According to TM, FeNi2B (space group Pnma) (+0.5% biaxial strain in the (001) plane) has an electronic density of states near the Fermi level (within about 0.4 eV) of 0.704 states/eV per atom, a spin polarization around the Fermi energy of -46.04 % and a largest single-site spin moment (m_max) of 2.437 μ_B.
According to PET-OMat-S (machine-learned potential), orthorhombic LiMgCu12Al2 (space group Imm2) (+1.6% isotropic strain within the (010) plane) has a strain energy E_s of 4.164 meV/atom and an average in-plane stress (tensile positive) of 3.260 GPa.
According to r2SCAN+D3(BJ), monoclinic C34H16 (space group P21/c) (-2.25% isotropic strain within the (001) plane) has a m_e* of 1.14 mₑ.
At the MS0 level, tetragonal Mg2BeZn2Te5 (space group I-4m2) (-1.6% uniaxial strain parallel to [110]) shows a V/N of 29.1 Å³ per atom.
At the LDA level, Rb2ReCl6 (space group Fm-3m) shows a total magnetic moment per atom of 0.33 Bohr magnetons per atom.
According to GW (G0W0 from r2SCAN), rhombohedral RbGeCl3 (space group R-3) has a calculated band gap of 6.86 eV. Measurements on RbGeCl3 (P21/m) find an optical gap of 3.9 eV (powder, UV-visible absorption edge).
At the r2SCAN+rVV10 level, calcite-type FeBO3 (space group R-3c) (-2% uniaxial strain parallel to [0001]) shows a total magnetic moment per atom of 0.00 Bohr magnetons per atom.
At the r2SCAN level, Ta4IrMg3 (space group Pmmm) (on the lattice of Ta4IrZn3) shows an electronic density of states near the Fermi level (within about 0.2 eV) of 0.485 states/eV per atom.
At the PBEsol level, monoclinic Sn4PbMgSe6 (space group C2/m) shows a V/N of 25.9 Å³ per atom.
At the HSE06 level, monoclinic Hf2ZrGeO8 (space group C2/m) shows a calculated band gap of 4.06 eV.
According to EAM (force field), trigonal CoCu3Al6 (space group P3m1) (-1.5% uniaxial strain parallel to [1-100]) has a V/N of 15.8 Å³ per atom.
At the PET-OMat-S (machine-learned potential) level, VCu3 (space group Pm-3m) shows a softest optical mode frequency at q = 0 (negative if unstable) of 111.8 cm⁻¹.
According to r2SCAN, cubic Ba2DyBiO6 (space group Fm-3m) (at 6 gigapascals) has a spin polarization around the Fermi energy of -97.50 % and a largest single-site spin moment (m_max) of 4.942 μ_B.
According to PET-OMat-S (machine-learned potential), tetragonal Rh5CuGa4 (space group P4/mmm) has a V/N of 13.8 Å³ per atom.
At the MACE-MPA-0 (machine-learned potential) level, tetragonal Pt5NiAg4 (space group P4/mmm) shows a Hill shear modulus of 50.03 GPa, a Young's modulus E in the Hill approximation of 134.9 GPa, a C11 of 262.3 GPa, a C12 of 71.29 GPa, a C13 of 120.6 GPa and a C33 of 187.2 GPa.
At the r2SCAN level, MgY2Ag (space group Amm2) shows an electronic density of states near the Fermi level (within about 0.2 eV) of 1.241 states/eV per atom, an average electron speed at the Fermi level of 2.507 10⁵ m/s and a relative energy vs. the P4/mmm polymorph of 93.78 meV/atom.